| formula | symmetry | case | theory | remark | result | measured |
|---|---|---|---|---|---|---|
| HfTi2VSi4 | Pmm2 | at 2 GPa | DFT-r2SCAN | - | D(E) averaged from about 0.2 eV below to about 0.2 eV above E_F 0.468 states/eV per atom | - |
| 2H-SiC | - | (10-10) in-plane biaxial strain of +0.75% | PBEsol+D3(BJ) | - | V/N 10.3 Å³ per atom | unstrained SiC (P63mc): volume 10.34 Å³/atom (diffraction) |
| PtNi3GeSi3 | Pm | +1.2% biaxial strain in the (010) plane | DFT (LDA) | - | calculated band-gap energy 0.00 eV | - |
| β-quartz SiO2 | - | (10-10) in-plane biaxial strain of -0.8% | Tersoff (force field) | - | strain-induced change in total energy 0.864 meV per atom; average of the two in-plane principal stresses (tension taken as positive) -1.210 GPa | - |
| anatase-type SnO2 | I4_1/amd | - | DFT-PBEsol | doubtful: the pseudopotential, basis or grid may have caused an error | formation energy per atom -1.42 eV atom⁻¹ | SnO2 (P42/mnm): formation enthalpy -577.6 kJ/mol, or -1.995 eV/atom (298 K) |
| La2PbTiO6 | R-3 | - | r²SCANh | - | calculated E_g^dir 3.230 eV | - |
| Ti3VSi4 | Pmmm | (010) in-plane biaxial strain of +1.5% | DFT-PBE | - | strain-induced change in total energy 4.685 meV per atom; average of the two in-plane principal stresses (tension taken as positive) 3.310 GPa | - |
| CoAl | Pmm2 | started as Pm | DFT-r2SCAN | doubtful: it includes the strain energy of another functional's geometry | energy difference ΔE with respect to the Pmm2 phase -0.69 meV per atom | - |
| Mn2Fe2PtNi5 | P4mm | uniaxially strained by +1% along [001] | DFT-PBE | - | V/N 12.2 Å³ per atom | - |
| fluorite-type LuH2 | Fm-3m | +0.5% biaxial strain in the (111) plane | CHGNet 0.3.0 (machine-learned potential) | - | V/N 10.6 Å³ per atom | unstrained LuH2 (Fm-3m): volume 10.62 Å³/atom (diffraction) |
| Pb2AsVO6 | P4/mmm | - | PET-OMat-S (machine-learned potential) | - | compression modulus 155 GPa | - |
| CuPt-ordered InGaAs2 | R3m | +3.6% biaxial strain in the (0001) plane, other dimensions held | DFT-PBEsol | - | lowest q = 0 optical phonon frequency ν_opt (minus sign if imaginary) 50.48 cm-1 | - |
| Ti2TaCu3 | P3m1 | external pressure of 10 GPa | DFT (LDA) | - | D(E) averaged from about 0.2 eV below to about 0.2 eV above E_F 0.975 states/eV per atom | - |
| 2H-WSe2 | P63/mmc | -1% biaxial strain in the (0001) plane | GFN1-xTB (tight binding) | - | m_h* (harmonic average over directions) 0.844 mₑ; strain-induced change in total energy 2.406 meV per atom; average of the two in-plane principal stresses (tension taken as positive) -2.102 GPa | WSe2 (1H monolayer, P63/mmc): hole mass 0.4 m_e (monolayer, doped, scanning SET compressibility) |
| InGa5P3As3 | Cm | (001) in-plane biaxial strain of -1.5% | PET-OMat-S (machine-learned potential) | - | V/N 22.8 Å³ per atom | - |
| Ge6SiO8 | P6_3mc | - | SevenNet-l3i5 (machine-learned potential) | - | lowest q = 0 optical phonon frequency ν_opt (minus sign if imaginary) -148.4 cm-1 | - |
| galaxite (MnAl2O4) | - | - | DFT (LDA) | not the ground state | magnetic moment per atom 0.71 μB/atom | - |
| InGa2N3 | P3m1 | - | DFT (LDA) | - | C33 361.5 GPa; C44 66.89 GPa | - |
| Pr4Mn2As5 | P-3m1 | - | DFT-PBE | - | V/N 25.0 Å³ per atom | - |
| Ag3NbS4 | P-43m | - | PET-MAD-S 1.6 (machine-learned potential) | without LO-TO splitting | highest phonon wavenumber at q = 0 (without LO–TO splitting) 387 cm-1 | - |
| GaAlO3 | P2_1 | uniaxially strained by -0.75% along [100] | PET-MAD-S 1.6 (machine-learned potential) | - | strain-induced change in total energy 0.230 meV per atom; axial stress under uniaxial loading (tensile positive) -0.708 GPa | - |
| Ni3Fe | R-3m | (0001) in-plane biaxial strain of +3% | DFT-PBEsol | - | V/N 11.0 Å³ per atom | unstrained Ni3Fe (Pm-3m): volume 11.14 Å³/atom (diffraction) |
| W2CSi | R-3m | external pressure of 1.5 GPa | WC | - | calculated band-gap energy 0.00 eV | - |
| AgSbO3 | Fd-3m | - | DFT-PBE | - | a-axis lattice constant 10.43 Å; volumetric mass density 6.501 g cm⁻³; mean nearest-neighbour (NN) spacing 2.122 Å | a = 10.32 Å (pyrochlore type, X-ray powder diffraction) |
| Ba2ScNbO6 | P4/mmm | - | DFT-PBEsol | - | V/N 13.8 Å³ per atom | - |
| HfMn3Fe3Ge6 | P2 | uniaxially strained by -1% along [100] | DFT-PBEsol | - | a-axis lattice constant 4.917 Å; b 7.994 Å; length of lattice vector c 4.983 Å; volumetric mass density 9.195 g cm⁻³; mean nearest-neighbour (NN) spacing 2.487 Å; minimum first-shell coordination distance d_min of Ge 2.445 Å | - |
| Li2MnN2 | P-3m1 | uniaxially strained by -1.5% along [1-100] | DFT-PBEsol | - | magnetic moment per atom 0.60 μB/atom | - |
| PbZnSSe | P4/mmm | - | DFT-PBEsol | - | D(E) averaged from about 0.2 eV below to about 0.2 eV above E_F 0.196 states/eV per atom; average electron speed at the Fermi level 7.740 10⁵ m/s; Voigt–Reuss–Hill shear modulus 29.41 GPa; E_VRH 76.35 GPa; C11 91.62 GPa; C12 56.22 GPa | - |
| La2YLuO6 | P3m1 | - | DFT-r2SCAN | - | formation energy per atom -3.79 eV atom⁻¹ | - |
| Bi2Ga2Al2S9 | Pbam | - | MACE-MPA-0 (machine-learned potential) | - | lowest q = 0 optical phonon frequency ν_opt (minus sign if imaginary) -150.3 cm-1 | - |
| rock-salt VC | Fm-3m | - | DFT-r2SCAN | - | V/N 8.9 Å³ per atom | volume 9.14 Å³/atom (diffraction) |
| Mo2Co | Fm-3m | external pressure of 16 GPa | DFT-PBEsol | - | a-axis lattice constant 5.556 Å; volumetric mass density 9.716 g cm⁻³; mean nearest-neighbour (NN) spacing 2.406 Å; minimum first-shell coordination distance d_min of Co 2.406 Å; longest Co–X distance (X = first-shell neighbor) 2.406 Å; relative change in volume ΔV/V_0 -6.000 % | - |